{"compound": "6H-carborundum", "space_group": "P63mc", "system": "under 12 GPa pressure, initially P63mc polymorph no. 2", "method": "PET-OMat-S (machine-learned potential)", "volume per atom [A^3/atom]": 10.0, "observed": "SiC (6-layer polytype, P63mc) at ambient pressure: volume = 10.36 Å³/atom (diffraction)"}
{"compound": "tetragonal lithium indate", "system": "[001] axis strained by +2%, remaining dimensions unchanged", "method": "PET-OMAD-S (machine-learned potential)", "min. optical phonon freq. at Γ (imag. as negative) [cm^-1]": 126.5}
{"compound": "AlBN2", "space_group": "Pmc21", "method": "PBE", "remark": "doubtful", "direction-averaged hole mass mh (harmonic mean) [m_e]": 0.907}
{"compound": "LaY", "space_group": "R3m", "system": "at 4 GPa", "method": "LDA", "calculated density [g cm⁻³]": 6.671, "mean nearest-neighbor separation [Å]": 3.372, "shortest Y nearest-neighbor distance [Å]": 3.349}
{"compound": "w-boron nitride", "space_group": "P63mc", "system": "-3% [0001] uniaxial strain", "method": "PBEsol", "direction-averaged hole mass mh (harmonic mean) [m_e]": 0.746}
{"compound": "TiBr4 (titanium(IV) bromide)", "space_group": "C2/c", "system": "ε_biax = +1.2% in the (001) plane", "method": "PBE+D3(BJ)", "volume per atom [A^3/atom]": 29.6, "observed": "unstrained TiBr4 (Pa-3): volume = 35.67 Å³/atom (diffraction)"}
{"compound": "Ruddlesden-Popper distrontium titanate", "system": "ε_biax = +1.5% in the (100) plane", "method": "PBEsol", "remark": "without LO-TO splitting", "highest phonon wavenumber at q = 0 (without LO–TO splitting) [cm^-1]": 555, "observed": "unstrained Sr2TiO4 (I4/mmm): highest zone-centre phonon = 578 cm⁻¹ (powder, Raman)"}
{"compound": "ScInN2", "space_group": "P3m1", "method": "PBE", "volume per atom [A^3/atom]": 15.3}
{"compound": "breathing pyrochlore CuGaCr4S8", "system": "[111] axis strained by +2%, remaining dimensions unchanged", "method": "PBE", "max. atomic spin moment ms [μ_B]": 2.697, "strain energy per atom [meV per atom]": 3.065, "observed": "unstrained CuGaCr4S8 (F-43m): ordered moment = 2.47 μB (for Cr, 2 K, powder neutron diffraction)"}
{"compound": "PbZrO3 (lead(II) zirconate)", "space_group": "Amm2", "system": "pressurized to 1.5 GPa", "method": "PBE", "volume per atom [A^3/atom]": 14.8, "observed": "PbZrO3 (Amm2) at ambient pressure: volume = 14.36 Å³/atom (diffraction)"}
{"compound": "SrAl2PbO6", "space_group": "P4/mmm", "system": "pressurized to 1.5 GPa", "method": "PBEsol", "DOS near EF (about ±0.2 eV) [states/eV per atom]": 0.549}
{"compound": "Sr2HfTiO6", "space_group": "Amm2", "system": "+0.75% biaxial strain in the (001) plane", "method": "r2SCAN", "remark": "doubtful", "direction-averaged hole mass mh (harmonic mean) [m_e]": 1.351}
{"compound": "GaAlBAs3", "space_group": "P63mc", "method": "LDA", "DOS near EF (about ±0.4 eV) [states/eV per atom]": 0.369}
{"compound": "CdAlS2Cl", "space_group": "P2/m", "method": "MACE-MPA-0 (machine-learned potential)", "min. optical phonon freq. at Γ (imag. as negative) [cm^-1]": 18.95}
{"compound": "In3AlN4", "space_group": "Pc", "system": "-1% biaxial strain in the (001) plane", "method": "r2SCAN", "lattice constant a [Å]": 5.498, "cell parameter along the b axis [Å]": 6.822, "c lattice constant [Å]": 5.965, "calculated density [g cm⁻³]": 6.346, "mean nearest-neighbor separation [Å]": 2.010, "minimum distance from In to its nearest neighbors [Å]": 2.111}
{"compound": "Cd3In2GeO8", "space_group": "Cm", "system": "+1.5% biaxial strain in the (001) plane", "method": "PBE", "strain energy per atom [meV per atom]": 2.279, "average in-plane stress (tensile positive) [GPa]": 1.805}
{"compound": "Cd2AsCl", "space_group": "P3m1", "method": "PBE", "lattice constant a [Å]": 4.513, "c lattice constant [Å]": 7.102, "calculated density [g cm⁻³]": 4.442, "mean nearest-neighbor separation [Å]": 2.650}
{"compound": "TaPbSe2", "space_group": "P-6m2", "system": "[11-20] axis strained by -3%, remaining dimensions unchanged", "method": "PBE", "remark": "doubtful", "strain energy per atom [meV per atom]": 8.986}
{"compound": "CoPd3", "space_group": "P4/mmm", "system": "pressurized to 4 GPa", "method": "PBEsol", "volume per atom [A^3/atom]": 13.6}
{"compound": "Na2NbSbO6", "space_group": "R-3", "system": "ordered R-3 structure with 100% unlike-atom pairs", "method": "MACE-MPA-0 (machine-learned potential)", "transverse elastic wave velocity in the polycrystal [km s⁻¹]": 2.817, "Debye temperature ΘD from the average sound velocity [K]": 392.0}
{"compound": "TiGe", "space_group": "F-43m", "method": "PBEsol", "volume per atom [A^3/atom]": 23.9}
{"compound": "Si2GeSn", "space_group": "P3m1", "system": "+1.2% biaxial strain in the (10-10) plane", "method": "PBE", "c lattice constant [Å]": 13.72, "calculated density [g cm⁻³]": 4.051, "mean nearest-neighbor separation [Å]": 2.475, "minimum distance from Si to its nearest neighbors [Å]": 2.400, "maximum first-shell Si–neighbour separation r_max [Å]": 2.582, "strain perpendicular to the (10-10) plane [%]": -0.568}
{"compound": "Pb3Zr2S7", "space_group": "I4/mmm", "method": "PET-OMAD-S (machine-learned potential)", "volume per atom [A^3/atom]": 24.4}
{"compound": "zinc blende tungsten mononitride", "method": "PBEsol", "volume per atom [A^3/atom]": 12.3, "observed": "WN (P-6m2): volume = 10.23 Å³/atom (diffraction)"}
{"compound": "Hf3Nb3C2N4", "space_group": "C2/m", "system": "C2/m order with 33% unlike pairs", "method": "PBEsol", "E_f [eV atom⁻¹]": -1.38}
{"compound": "Mg2ZnO3", "space_group": "P-3m1", "system": "+1.5% biaxial strain in (0001), no Poisson relaxation", "method": "GLLB-SC", "calculated minimum vertical band gap [eV]": 5.500}
{"compound": "Ba3CdV2O9", "space_group": "P-3m1", "method": "r2SCAN", "max. atomic spin moment ms [μ_B]": 0.000}
{"compound": "Sn2SSe", "space_group": "Cm", "method": "PET-OMat-S (machine-learned potential)", "remark": "doubtful: it includes the strain energy of another functional's geometry", "E_f [eV atom⁻¹]": -0.44}
{"compound": "GeHf2N4", "space_group": "P21/m", "method": "SevenNet-l3i5 (machine-learned potential)", "min. optical phonon freq. at Γ (imag. as negative) [cm^-1]": 75.24}
{"compound": "Ga5AlN6", "space_group": "Cm", "method": "PBE+D3", "volume per atom [A^3/atom]": 11.5}
{"compound": "Nb (columbium)", "space_group": "Im-3m", "method": "optB88-vdW", "C44 [GPa]": 5.88, "ν_VRH": 0.453, "longitudinal wave speed cL in a polycrystal [km s⁻¹]": 4.790, "transverse elastic wave velocity in the polycrystal [km s⁻¹]": 1.405, "Debye temperature ΘD from the average sound velocity [K]": 181.4, "observed": "C44 = 28.7 GPa (bcc, 298 K), Poisson's ratio = 0.4 (bcc, polycrystal, from sound speeds, textured <110> along BD), longitudinal speed of sound = 5068 m/s, or 5.068 km/s (293 K), transverse speed of sound = 2092 m/s (293 K), Debye temperature = 275 K (compiled low-temperature limit)"}
{"compound": "diamond cubic elemental silicon", "method": "MACE-MPA-0 (machine-learned potential)", "Vickers hardness HV from an empirical formula [GPa]": 7.424, "longitudinal wave speed cL in a polycrystal [km s⁻¹]": 8.158, "transverse elastic wave velocity in the polycrystal [km s⁻¹]": 4.641, "Debye temperature ΘD from the average sound velocity [K]": 561.8, "observed": "Vickers hardness = 11.7 GPa (175 g load), longitudinal speed of sound = 8.99 km/s (single crystal), transverse speed of sound = 5420 m/s (average value), Debye temperature = 625 K (diamond, mean value)"}